First-principles data

bixbyite Y₂O₃ / r²SCAN0 / volume per atom: 15 Å^3/atom; vs experiment: volume = 14.89 Å³/atom (diffraction)
rocksalt CeS / r²SCAN0 / volume per atom: 24 Å^3/atom; vs experiment: volume = 24.11 Å³/atom (diffraction)
hcp Sc / optB86b-vdW / volume per atom: 24 Å^3/atom; vs experiment: volume = 24.97 Å³/atom (diffraction)
KH (Fm3̄m) / PET-OMat (a learned potential that was trained on PBE), at its own relaxed structure and not DFT's / volume per atom: 23 Å^3/atom; vs experiment: volume = 23.15 Å³/atom (diffraction)
smithsonite (ZnCO3) (R-3c) / r²SCANh / volume per atom: 9 Å^3/atom; vs experiment: volume = 9.39 Å³/atom (diffraction)
CsSbSe₂ (P2₁/c) / vdW-DF2 / volume per atom: 41 Å^3/atom; vs experiment: volume = 35.65 Å³/atom (diffraction)
δ-TiH₂ (Fm3̄m) / HSE06+D3 / volume per atom: 7 Å^3/atom; vs experiment: volume = 7.25 Å³/atom (diffraction)
Pr₂Te₄O₁₁ (C2/c) / GGA-PBE / volume per atom: 16 Å^3/atom; vs experiment: volume = 14.89 Å³/atom (diffraction)